Computed values

intermetallic ZrAu2 (No. 139)
functional: r2SCAN0
spin moment at the Zr site: 0.31 μ_B

Zr3Al (Pm-3m)
functional: rVV10
spin moment at the Zr site: 0.00 μ_B

AuBe5-type ZrNi5 (No. 216)
functional: BEEF-vdW
spin moment at the Zr site: 0.04 μ_B
spin moment at the Ni site: 0.36 μ_B

C15 ZrZn2 (No. 227)
functional: DFT-PBE
spin moment at the Zr site: 0.54 μ_B

C15 ZrFe2
functional: PBE0
spin moment at the Zr site: 0.98 μ_B
spin moment at the Fe site: 3.00 μ_B
measured: ordered moment 0.32 μB (for Zr, opposite to the moments of iron, at 4.2 K, by polarised neutron diffraction, on a single crystal), ordered moment 2.11 μB (single crystal, for Fe, 4.2 K, polarized and unpolarized neutron diffraction)